DFT results

At the PET-OMAD-S+D3(BJ) (machine-learned potential) level, theta-Al2O3 in C2/m (at 5 GPa) shows a V/N of 9.0 Å³/atom. Experiment gives Al2O3 (C2/m) at ambient pressure a volume of 9.37 Å³/atom (diffraction).
At the r2SCAN level, ZnHg4S5 in I-4m2 shows a V/N of 24.6 Å³/atom.
According to PBEsol, δ-HfH2 has a V/N of 8.5 Å³/atom. When HfH2 (I4/mmm) is measured, the volume is 8.77 Å³/atom (diffraction).
According to PBEsol, PdCu7In4 in P-3m1 (-0.5% uniaxial strain along [11-20]) has a V/N of 14.8 Å³/atom.